First-principles data

[DFT-r2SCAN] tetragonal WIrAl₃ in No. 107: electronic density of states near the Fermi level (within about 0.2 eV) = 0.635 states/eV per atom
[DFT-PBEsol] MoReS₃Se, free-standing 2D crystal, uniaxially strained by +1.5% along a shortest lattice vector: in-plane transverse strain = -0.216 %
[PW91] TiVO₄, free-standing 2D crystal: electronic density of states near the Fermi level (within about 0.2 eV) = 0.550 states/eV per atom, spin polarisation of the electronic states near the Fermi level = 99.94 %, maximum local spin moment = 0.849 μB
[DFT-PBE] trigonal gadolinium scandate (GdScO₃) in No. 156: volume per atom = 13.0 A^3/atom; vs measured: GdScO3 (Pnma): volume = 12.47 Å³/atom (diffraction)
[PW91] Ruddlesden-Popper strontium orthotitanate in No. 139, biaxially strained by -2% in the (110) plane (remark: doubtful): hole effective mass m_h* harmonically averaged over directions = 1.496 m_e
[DFT-PBEsol] rock-salt vanadium carbide in No. 225, biaxially strained by +1% in the (001) plane: calculated band gap E_g = 0.00 eV; vs measured: unstrained VC (NaCl type, Fm-3m): band gap = 0 eV (a metal, no gap)
[LDA+U] NaLiTaNbO6 in R3: electron effective mass = 1.04 m_e
[DFT-PBEsol] hexagonal Ta₂Nb₃N₅ in No. 187, biaxially strained by +1.2% in the (0001) plane: perpendicular strain ε_⊥ along the (0001) normal = -0.434 %
[DFT-PBE] cubic Ba₂SnTiO₆ in No. 225: enthalpy of formation = -2.64 eV atom⁻¹
[DFT-PBE] cubic Cu₂NiSn in No. 216: lowest zone-center optical phonon frequency (negative if imaginary) = 139.1 cm-1
[SevenNet-0+D3(BJ) (machine-learned potential)] gamma-Li3AsO4 in Pnma, +1.5% biaxial strain in the (001) plane: strain energy per atom = 1.891 meV/atom, average in-plane stress (tensile positive) = 1.839 GPa
[DFT-PBE] tetragonal In₅Bi₃ in No. 140, under uniaxial strain of -1.5% in the [110] direction: volume per atom = 29.5 A^3/atom
[PBE+U] orthorhombic HfTi₃O₈ in No. 65: calculated direct band gap = 2.368 eV
[DFT-PBE] orthorhombic indium tantalate (InTaO₄) in No. 36 (remark: doubtful): hole effective mass m_h* harmonically averaged over directions = 1.676 m_e
[PET-OMat-S (machine-learned potential)] Ti2RuCu in P4mm: volume per atom = 14.6 A^3/atom
[GW (G₀W₀@PBE)] orthorhombic titanium orthosilicate (TiSiO₄) in No. 65, biaxially strained by +3% in the (001) plane: calculated band gap E_g = 2.89 eV
[DFT-PBE] NbSn₃S₈, free-standing 2D crystal, isotropic in-plane strain of -1%: mean nearest-neighbour distance = 2.533 Å, geometric thickness (center to center of the outermost atoms) = 2.999 Å, d_min(Nb–first shell) = 2.494 Å, largest Nb–ligand distance in the first coordination shell = 2.494 Å
[SevenNet-0 (machine-learned potential)] TiSn3Se8 in R-3m: enthalpy of formation = -0.57 eV atom⁻¹
[DFT-PBEsol] HfSnS2Se2, sheet: mean nearest-neighbour distance = 2.564 Å, geometric thickness (center to center of the outermost atoms) = 3.083 Å, unit-cell parameter a = 3.651 Å, lattice parameter b = 6.512 Å, Sn-site bond length averaged over the 6 nearest neighbours = 2.655 Å
[DFT-PBE] hexagonal MgCd₂S₃ in No. 186, at 1.5 GPa: calculated band gap E_g = 1.66 eV
[DFT-PBE] Mg₂ClBr₃, free-standing 2D crystal: conduction band minimum below the vacuum level = 2.55 eV
[rev-vdW-DF2] monoclinic ZrPt₂SnS₈ in No. 3: volume per atom = 21.1 A^3/atom
[SevenNet-l3i5 (machine-learned potential)] tetragonal FePt₃ in No. 123, biaxially strained by +0.5% in the (001) plane: volume per atom = 14.9 A^3/atom; vs measured: unstrained FePt3 (Pm-3m): volume = 14.42 Å³/atom (diffraction)
[rev-vdW-DF2] NbWS4, sheet: electronic density of states near the Fermi level (within about 0.2 eV) = 0.476 states/eV per atom